Simulation summary

MN15-L gives Mn₂B [No. 70] a density of states within about 0.4 eV of the Fermi level of 0.881 states/eV per atom.
DFT-PBEsol gives Sr4Ca4Mg3Ag [P1] (at 1 GPa) (remark: doubtful: the cells may differ in a second way, such as a distortion that only some of them made, so their differences needn't come from the stated change) a density of states within about 0.4 eV of the Fermi level of 0.966 states/eV per atom.
DFT-r2SCAN gives Ru₂CuAl₆ [No. 15] (uniaxial ε_[010] = -1.5%, ε_⊥ = 0) a calculated band gap of 0.00 eV.
PET-OMAD-S (machine-learned potential) predicts that BeMg₂SSe₂ [No. 44] has a lowest optical phonon at the zone centre (negative if imaginary) of 58.13 cm⁻¹.
DFT (LDA) predicts that Hf₃Zr₃PtLi [No. 146] (remark: doubtful: it includes the strain energy of another functional's geometry) has a formation energy of -0.12 eV per atom.
DFT-HSE06 predicts that TaWCo₃Cu [No. 160] has a volume of 13.1 Å³ per atom.
TM gives hcp Al [P63/mmc] (at 5 GPa) a density of states within about 0.2 eV of the Fermi level of 0.401 states/eV per atom, a mean Fermi velocity of 14.20 10⁵ m/s and an enthalpy relative to the bcc structure of -78.74 meV/atom.
SevenNet-l3i5 (machine-learned potential) gives Ba7In3O2 [Cmmm] a bulk modulus of 27 GPa.
DFT-r2SCAN predicts that orthorhombic SrCuO₂ (external pressure of 15 GPa) has a lattice constant a of 3.307 Å, a lattice constant b of 15.94 Å, a lattice constant c of 3.827 Å, a density of 6.029 g/cm³, a mean distance to the nearest neighbour of 2.002 Å and a shortest distance from Cu to its first shell of neighbours of 1.863 Å. Measurements on SrCuO2 (Cmcm) at ambient pressure find a density of 5.32 g/cm³ (single crystal, X-ray density). Measurements on SrCuO2 (orthorhombic zigzag-chain, Cmcm) find a = 3.577, b = 16.342, c = 3.918 Å (single crystal, Cmcm setting, on the paper's own axes).
DFT-HSE06 gives Ag₂TiN₂ [No. 164] a calculated band gap of 0.00 eV.
DFT-HSE06 gives CdHg3Mg4S2Se6 [Cm] a shortest distance from S to its first shell of neighbours of 2.452 Å and a longest distance from S to its first shell of neighbours of 2.591 Å.
DFT-r2SCAN predicts that Al₄CN₂O [No. 121] has an elastic constant C33 of 297.9 GPa, an elastic constant C44 of 164.0 GPa, a Poisson's ratio (Hill average) of 0.254, a longitudinal speed of sound in a polycrystal of 10.35 km/s, a transverse speed of sound in a polycrystal of 5.946 km/s and an elastic Debye temperature of 890.1 K.
DFT-PBEsol predicts that β-MnB has a volume of 8.2 Å³ per atom. In experiments on MnB (Pnma), the volume is 8.59 Å³/atom (300 K, diffraction).
DFT-PBEsol predicts that LiZrPtGa [No. 216] has a hole mass (harmonic mean over directions) of 0.681 m_e, a shear modulus (Hill average) of 70.15 GPa, a Young's modulus (Hill average) of 180.9 GPa, an elastic constant C11 of 195.7 GPa and an elastic constant C12 of 117.4 GPa.
DFT-HSE06 gives LaPd₂SbAs [No. 129] a density of states within about 0.2 eV of the Fermi level of 0.253 states/eV per atom.
DFT-HSE06 gives Ta₂VFe₃ [No. 166] (parallel spins) a largest spin moment on one atom of 2.787 μB.
DFT-HSE06 gives MnPtSe₃S [No. 6] (spin spiral, turn angle 120°) a net magnetic moment of 0.00 μB per atom.
GAM predicts that CuS2O7 [P-1] has a largest spin moment on one atom of 0.627 μB.
DFT (LDA) gives GeS₂ [No. 72] a hole mass (harmonic mean over directions) of 2.002 m_e.
DFT (LDA) predicts that Pd₄Te₃SeI₈ [No. 8] (remark: doubtful: it includes the strain energy of another functional's geometry) has a formation energy of -0.55 eV per atom.
DFT-PBEsol gives Bi₂GeO₅ [No. 36] (+3% (001) biaxial strain) an energy relative to the unstrained cell of 13.34 meV/atom and a mean in-plane stress, positive in tension of 4.814 GPa.
DFT-r2SCAN predicts that Ta₄Ru₂NiAl₉ [No. 99] (-3% (001) biaxial strain) has a lattice constant a of 3.785 Å, a lattice constant c of 16.57 Å, a density of 8.586 g/cm³, a mean distance to the nearest neighbour of 2.653 Å, a shortest distance from Ta to its first shell of neighbours of 2.676 Å and a longest distance from Ta to its first shell of neighbours of 2.924 Å.
rev-vdW-DF2 gives AsS3F [Pc] (remark: doubtful: it relaxed to a cell whose proportions differ from the given one's by over 8%) a volume of 23.0 Å³ per atom.
optPBE-vdW gives Zr₂NbPtS₈ [No. 44] a calculated band gap of 0.00 eV.